formula	space group	case	theory	computed largest gap near EF [eV]	computed highest occupied to lowest unoccupied eigenvalue gap [eV]	lab value
Li6GeMoO8	P2	neutral O interstitial, 32-atom cell	SCAN	1.492	1.492	-
tetragonal Sr2ZrSnO6	I4/m, No. 87	Pb-on-Sr substitution (Pb_Sr), 1-in-6 replacement	HSE03	4.800	4.800	-
triclinic ordered Sb2Se1.5Te1.5	P1, No. 1	-	LDA	0.213	0.213	Sb2Se1.5Te1.5 (alloy): optical gap = 0.09 eV (optical properties)
rock-salt potassium chloride	Fm-3m, No. 225	neutral K vacancy defect (Vac_K), 32-atom supercell	GGA-PBE	5.126	0.000	undoped KCl (Fm-3m): band gap = 8.5 eV